Calculated properties

## GeSi3 (P-4m2), Sc on Ge's site, an ordered alloy
DD-RSH-CAM results
remark: a charge may not be stable; this method missed its lab check on levels
emission width at 300 K (electron capture at charge 0): 0.23 eV

## net reaction MoCl4 → Mo + 2 Cl2 (solid Mo, gas-phase MoCl4 and Cl2)
RPBE//rev-vdW-DF2 results
remark: this method missed its lab check, putting depositions too far uphill
electronic reaction energy: 4.31 eV
reaction free energy with each gas at 1 bar (200 °C): 3.83 eV
reaction free energy with each gas at 1 bar (300 °C): 3.74 eV
reaction free energy with each gas at 1 bar (400 °C): 3.65 eV

## interstitial H in a non-crystalline In-Ga-Zn mixed oxide (In:Ga:Zn = 3:2:1 by moles of metal), 174-atom sample no. 7, Fermi level at the conduction band minimum, against ½H2
HISS results
remark: a learned potential made the glass; not checked against measurements
formation energy at the most stable site (charge +1): -0.90 eV
formation energy at the most stable site (charge -1, counting only the hydride at -1): 0.56 eV
formation energy at the most stable site (charge -1, as a hydroxyl beside two trapped electrons): -0.34 eV

## initially bare rutile SnO2(110), after adsorbing 7.0 HCl per nm², 1.29 nm² cell
r2SCAN+rVV10 results
remark: a rebuilt layer, which a real surface needn't reach; from a provisional projection; sensitive to the slab's thickness
mean H-O ICOHP (added H bonded to 1 O): -8.70 eV
mean H-O bond order ICOBI (added H bonded to 1 O): 0.69

## C substituting for one Si atom at a depth of 0.6 Å in Co/Si-terminated CoSi(100), C relaxes off the site
r2SCAN+rVV10 on rescaled rev-vdW-DF2 geometries results
remark: the same calculation in rev-vdW-DF2 missed its lab check on pure metals; the slab may have a lower magnetic state; the clean slab may be magnetic
substitution energy (C taken from gaseous CH4 minus 2 H2, Si returned to solid Si): 4.32 eV

## the gas-phase dissociative ionization e⁻ + Ni(CO)3(CNMe) → Ni(CO)3⁺ + CNMe + 2 e⁻, CNMe: methyl isocyanide
r2SCAN-D4//ωB97X-D3(BJ) results
remark: not checked against measurements; the double hybrid and the other functionals disagree
thermochemical threshold energy at 0 K: 10.16 eV

## perovskite SrTiO3 with 1 Mg for Sr in 4 formula units, stress-free, space group Pm, pseudocubic axes a ≤ b ≤ c
PBEsol results
remark: not checked against measurements; the cell is polar, so this may be a frozen ferroelectric's response; omits the quantum motion that keeps real SrTiO3 non-polar; includes local shifts around the defects
ionic polarization from formal charges: 44.8 μC/cm²

## NiBr2 (R-3m)
rev-vdW-DF2 results
remark: open d shells are described poorly without a U; only collinear orders in a small cell were searched
net magnetic moment per formula unit: 0.00 μB
largest atomic moment: 1.36 μB
experiment: ordered moment 2 μB (for Ni)

## polar o-ZrO2 with 6.25% of the cations replaced by Ce, (001) film at +1% biaxial strain, one quasi-random Zr30Ce2O64 cell, uniform polarization reversal through the tetragonal structure
r2SCAN results
remark: not checked against measurements
switching barrier: 33.6 meV per formula unit
energy of the reversed state relative to the start, with the dopants left in place: 2.6 meV per formula unit
spontaneous polarization (half the charge switched along c): 44.7 μC/cm²

## LiNbO3 (R3c), LiNbO3-type structure, in shear on (01-12) along [0-111], other stresses relaxed
r2SCAN results
strain energy (at 16.6% shear strain): 67.9 meV/atom
strain energy (at 17.5% shear strain): 73.9 meV/atom
strain energy (at 17.9% shear strain): 77.0 meV/atom
strain energy (at 18.4% shear strain): 79.9 meV/atom
strain energy (at 19.2% shear strain): 85.2 meV/atom
strain energy (at 21% shear strain): 93.4 meV/atom

## amorphous Ta2O5 with 4.7 OH per 100 Å² of surface, reaction O-H* + MoCl5 → O-MoCl4* + HCl at a full inhibitor layer of bis(dimethylamino)dimethylsilane (bound by SiMe2(NMe2)2 + H* → SiC4H12N* + C2H7N; 3.1 per nm²), less one molecule per cell,, 1.27 nm² cell, gas at 10 Pa
transition-state theory on optB88-vdW//r2SCAN+rVV10 results
remark: not checked against measurements; an unconfirmed saddle; one patch of a glass that a learned potential made; other bonds change too; the slab has a lower form; with estimated vibrations
log10 of the reaction probability per collision (400 °C): -0.1

## gas-phase dissociation ZrCpH3⁻ → ZrCpH2⁻ + H
ωB97M-V//ωB97X-D3(BJ) results
remark: not checked against measurements
dissociation energy at 0 K: 3.11 eV

## gaseous In(NH2)2, name: diamidoindium
ωB97M-V//ωB97X-D3(BJ) results
remark: not checked against measurements
vertical ionization energy: 7.71 eV
adiabatic ionization energy: 6.63 eV
vertical electron affinity: 1.37 eV
adiabatic electron affinity: 1.81 eV
anion vertical detachment energy: 2.09 eV

## BaAg5 (P6/mmm)
PBEsol results
remark: not checked against measurements
Fermi surface area summed over both spins: 21.2 Å⁻²
mean Fermi velocity: 7.06 ×10⁵ m/s
density of states at the Fermi level: 0.634 states/(eV atom)

## HfZrO4 (Pc), Cu on Hf's site, polar orthorhombic phase, Hf and Zr in alternate (001) planes, charge -2, spin 1/2, about C1 symmetry, nucleus: O with 1 Cu at 2.11 Å, 2 Zr at 2.13 to 2.23 Å and 1 Hf at 2.21 Å, 2.11 Å from the atom with the most spin
DD-PBE0 on HSE06 geometries results
isotropic ¹⁷O hyperfine coupling a: -31.0 MHz
axial ¹⁷O hyperfine coupling b (A∥ = a + 2b): -8.81 MHz
quadrupole coupling eQVzz/h of ¹⁷O: 1.21 MHz
net spin on the atom (in its Voronoi cell): 0.049 electrons

## N on O's site in amorphous InGaZnO4, at an O site originally bonded to Ga at 1.88 Å, Ga at 1.96 Å, Zn at 2.08 Å, In at 2.28 Å, Fermi level at the conduction band minimum, against ½N2 and ½O2
DD-PBE0 results
remark: a learned potential made the glass; not checked against measurements, and a related check on crystals missed; one site in one model
formation energy (charge +1): 5.66 eV
formation energy (charge -1): 3.36 eV